Simulation summary

Compound; Symmetry; System; Functional; Remark; Result; experiment
Tl2LiAgThO4; Cm; -; PBEsol0+SOC; -; lowest zone-centre optic mode frequency (negative when imaginary) 44.56 cm⁻¹; -
Cu2HgZrSe2Te2; Fmm2; -; PET-OMAD-S (machine-learned potential); -; lowest zone-centre optic mode frequency (negative when imaginary) 26.12 cm⁻¹; -
YGaAl3N5; Imm2; +1.5% biaxial strain parallel to (100); r²SCAN; -; "lowest zone-centre optic mode frequency (negative when imaginary) 85.75 cm⁻¹; one-third of the trace of the high-frequency dielectric tensor 5.208; static refractive index n(0) averaged over directions 2.282"; -
zinc-blende GaN; F-43m; +1% biaxial strain parallel to (110); GGA-PBEsol; -; "lowest zone-centre optic mode frequency (negative when imaginary) 519.4 cm⁻¹; mean κ_lat (T = 300 K) 182.3 W m-1 K-1; average lattice thermal conductivity of the isotopically pure crystal at 300 K 251.4 W m-1 K-1"; unstrained GaN (P63mc): thermal conductivity = 220 W/(m K)
WC-type MoP; -; -3% biaxial strain parallel to (11-20); LDA; -; lowest zone-centre optic mode frequency (negative when imaginary) 441.2 cm⁻¹; -
hexagonal La2O3; P-3m1; +2% strain applied along the [1-100] axis; GGA-PBEsol; -; "lowest zone-centre optic mode frequency (negative when imaginary) 103.0 cm⁻¹; mean κ_lat (T = 300 K) 3.411 W m-1 K-1; basal-plane (⊥ c) lattice thermal conductivity at T = 300 K 3.505 W m-1 K-1; lattice thermal conductivity parallel to c (300 K) 3.224 W m-1 K-1; average lattice thermal conductivity of the isotopically pure crystal at 300 K 3.412 W m-1 K-1"; -
Ga8N5P3; P3m1; -; PET-OMat-S (machine-learned potential); -; lowest zone-centre optic mode frequency (negative when imaginary) 43.61 cm⁻¹; -
HfNb4; C2/m; -; GGA-PBEsol; -; lowest zone-centre optic mode frequency (negative when imaginary) 60.35 cm⁻¹; -
Ag2In; Cmcm; +0.75% biaxial strain parallel to (001); r²SCAN; doubtful: the k-mesh, or the interpolation on it, may be too coarse; lowest zone-centre optic mode frequency (negative when imaginary) 62.65 cm⁻¹; -
InLaYAl; F-43m; -; r²SCAN; -; lowest zone-centre optic mode frequency (negative when imaginary) 124.4 cm⁻¹; -
α-cristobalite GeO2; P41212; -; r2SCAN+D3(BJ)-ATM; -; "lowest zone-centre optic mode frequency (negative when imaginary) 73.33 cm⁻¹; one-third of the trace of the high-frequency dielectric tensor 2.824; static refractive index n(0) averaged over directions 1.680; double refraction (ne − no) -0.006"; "GeO2 (P42/mnm): electronic permittivity = 4.4 (along c); GeO2 (amorphous): refractive index = 1.61 (at 587.1 nm); GeO2 (hexagonal, P3121): size of the birefringence = 0.04"
CaPbF6; Fm-3m; under 6 GPa; BLYP; -; "lowest zone-centre optic mode frequency (negative when imaginary) -91.94 cm⁻¹; one-third of the trace of the high-frequency dielectric tensor 2.105; static refractive index n(0) averaged over directions 1.451; double refraction (ne − no) 0.000"; -
ordered LiMg0.5Zn0.5As; P-4m2; -; BLYP; -; lowest zone-centre optic mode frequency (negative when imaginary) 105.6 cm⁻¹; -
MnAlGe; Pnma; -; GGA-PBEsol; -; lowest zone-centre optic mode frequency (negative when imaginary) 119.4 cm⁻¹; -
CsGaPH; P3m1; -; GGA-PBEsol; -; "lowest zone-centre optic mode frequency (negative when imaginary) 72.49 cm⁻¹; one-third of the trace of the high-frequency dielectric tensor 7.283; static refractive index n(0) averaged over directions 2.699"; -
BaAu2SiTe3Se; P1; +0.8% strain applied along the [100] axis; r²SCAN; -; lowest zone-centre optic mode frequency (negative when imaginary) 18.72 cm⁻¹; -